{"compound": "Fe2SSe", "space_group": "P4mm", "system": "sheet, 2 layers", "method": "PBE+D3(BJ)", "remark": "doubtful", "cleavage energy Ecl [J/m^2]": 0.53}
{"compound": "(10-10) hexagonal tungsten mononitride surface", "space_group": "P6_3mc", "system": "d_slab = 5.1 Å", "method": "PBE", "remark": "doubtful", "electronic DOS in a window of about ±0.4 eV centered on the Fermi energy [states/eV per atom]": 0.814}
{"compound": "AlSb", "space_group": "F-43m", "system": "neutral Al vacancy, 32-atom cell, Al-rich", "method": "PBE", "remark": "doubtful", "formation enthalpy [eV]": 2.32}
{"compound": "trigonal platinum disulfide", "space_group": "P-3m1", "system": "2D slab, 1-layer", "method": "HSE06", "EA [eV]": 4.37}
{"compound": "tetragonal Ti2ZrN3", "space_group": "I4/mmm", "system": "Mn_Ti defect, 1 in every 10 substituted", "method": "PET-OMat-S (machine-learned potential)", "energy of substitution [eV]": 2.92}
{"compound": "RbAuI3", "space_group": "C2/m", "system": "(010) surface, 11.8 Å film", "method": "SCAN", "E_vac − E_VBM [eV]": 6.16}
{"compound": "orthorhombic MoWSe4", "space_group": "Pmma", "system": "2D slab, 2 layers thick", "method": "HSE06@PBE", "theoretical smallest valence-to-conduction band gap at the same k-point [eV]": 1.816, "experiment": "bulk MoWSe4 (alloy, P63/mmc): smallest direct gap = 1.6 eV (80 K, reflectance)"}
{"compound": "(001) orthorhombic PdHfSi surface", "space_group": "Pnma", "system": "d_slab = 11.3 Å", "method": "r2SCAN", "remark": "doubtful: it includes the strain energy of another functional's geometry", "surface energy γ [J/m^2]": 2.54}
{"compound": "(110) SC16 gallium arsenide surface", "system": "d_slab = 9.7 Å", "method": "HSE06", "theoretical bandgap energy [eV]": 0.93, "experiment": "GaAs (phase not stated): band gap = 1.5 eV (single crystal, (110) face, n-type, tunneling gap at clean surface region, scanning tunneling spectroscopy)"}
{"compound": "tetragonal lithium indium oxide", "space_group": "P4/nmm", "system": "Mn_Li defect, ε_biaxial = +1.5%, strain plane (001) in the ordered-cell basis, Mn doping level 25%", "method": "PBE+D3(BJ)", "remark": "doubtful: the moment doesn't fit the electron count, so bands are partly filled on this k-mesh", "total magnetization of the cell [μB]": 4.935, "highest spin magnetic moment among all atomic sites [μB]": 4.155}
{"compound": "Sc2O3", "space_group": "P-3m1", "method": "LDA", "remark": "doubtful: it includes the strain energy of another functional's geometry", "heat of formation [eV per atom]": -3.85, "experiment": "Sc2O3 (Ia-3): formation enthalpy = -1909.9 kJ/mol (298 K)"}
{"compound": "orthorhombic titanium(III) oxychloride", "space_group": "Pmmn", "method": "PBE+D3(BJ)", "electronic DOS in a window of about ±0.2 eV centered on the Fermi energy [states/eV per atom]": 0.504}
{"compound": "PtCrSe4", "system": "2D slab", "method": "HSE06", "magnetization M [μB/atom]": 0.48}
{"compound": "(10-10) hexagonal TaZrLi surface", "space_group": "P6_3/mmc", "system": "d_slab = 16.5 Å", "method": "PET-OMat-S (machine-learned potential)", "surface energy γ [J/m^2]": 1.39}
{"compound": "Cs2PbO3", "space_group": "Cmcm", "system": "N substituting for O (3-fold site), 16.7% N", "method": "PBEsol", "remark": "doubtful", "theoretical max. energy gap near EF [eV]": 1.077}
{"compound": "fluorite-type cobalt disilicide", "method": "PBE", "electronic DOS in a window of about ±0.2 eV centered on the Fermi energy [states/eV per atom]": 0.339, "mean carrier speed at the Fermi energy [10⁵ m/s]": 7.548}